RuTlF6 (R-3): theory against experiment

Lattice constant a: lab: 7.6 Å (powder XRD) | calculated: r2SCAN 5.524 Å
Lattice constant c: lab: 7.74 Å (powder XRD) | calculated: r2SCAN 15.47 Å